## SrCaTi2O6 [R3m]
GGA-PBEsol results
energy of formation: -3.2 eV per atom

## tetragonal Bi2SnS2Te2 [I-4m2]
AM05 results
volume: 29 Å³ per atom

## monoclinic GaAlO3 [C2/m], +1.5% biaxial strain in the (001) plane
GGA-PBEsol results
theoretical band gap: 3.1 eV
measured: GaAlO3 (alloy, R-3c): band gap 6.45 eV (film, XPS energy-loss onset)

## monoclinic FeSc2HoB4 [C2/m]
GGA-PBE results
energy of formation: -0.2 eV per atom

## rutile-type MgF2, (001) plane strained biaxially by +3%, remaining dimensions unchanged
GGA-PBE results
remark: without LO-TO splitting
top optical phonon: 450 cm⁻¹
measured: unstrained MgF2 (rutile, P42/mnm): highest zone-centre phonon 511.2 cm⁻¹ (single crystal, 300 K, Raman spectroscopy)

## trigonal Zr3Ti3C4 [P3m1]
LDA results
energy of formation: -0.7 eV per atom

## hexagonal TaN [P-62m]
r²SCAN results
density of states within about 0.2 eV of the Fermi level: 0.084 states/eV per atom

## GaAlN2 [P3m1]
PET-MAD-S 1.6 (machine-learned potential) results
shear modulus (Hill average): 118.2 GPa
Young's modulus (Hill average): 294.9 GPa
elastic constant C11: 369.9 GPa
elastic constant C12: 125.8 GPa
elastic constant C13: 95.10 GPa
elastic constant C33: 383.7 GPa

## rhombohedral NbKO3, (0001)-plane biaxial strain: +0.8%
PET-OMAD-S (machine-learned potential) results
volume: 13 Å³ per atom
measured: unstrained NbKO3 (P4mm): volume 12.98 Å³/atom (diffraction)

## SnSSe, ultrathin sheet
PET-OMat-S (machine-learned potential) results
mean in-plane Young's modulus of the sheet: 55.82 N/m

## orthorhombic Zr2SrPbO6 [Pmm2]
r²SCAN results
remark: doubtful
hole mass (harmonic mean over directions): 1.909 m_e

## rock-salt TiC
GGA-PBE results
remark: without LO-TO splitting
top optical phonon: 514 cm⁻¹

## cubic perovskite AlYO3
GGA-PBE results
theoretical smallest direct gap: 3.454 eV

## B1 PbS, (001)-plane biaxial strain: +1%
GGA-PBE results
theoretical smallest direct gap: 0.553 eV
measured: unstrained PbS (rocksalt, Fm-3m): smallest direct gap 0.41 eV (300 K, direct)

## WTaS3Se [P3m1], on the lattice of WReS3Se
r²SCAN results
density of states within about 0.2 eV of the Fermi level: 0.469 states/eV per atom

## rhombohedral MgGeN2 [R-3m], -0.8% uniaxial strain parallel to [0001]
GGA-PBE results
static permittivity: 24